Computed values

antimony trifluoride (Ama2) | r2SCAN+rVV10 | atomic volume: 15.5 A^3/atom; vs experiment: volume = 16.76 Å³/atom (diffraction)
FeCo4In5 (P4/mmm) | r2SCAN | shear modulus of elasticity: 59 GPa | elastic modulus (E): 148 GPa
BaMgFe4O7 (Cc) | r2SCAN+U | atomic volume: 12.9 A^3/atom
B2 iron monosilicide | r2SCAN | bulk modulus B0: 273 GPa; vs experiment: bulk modulus = 225 GPa (powder, experimental equation of state to 67 GPa)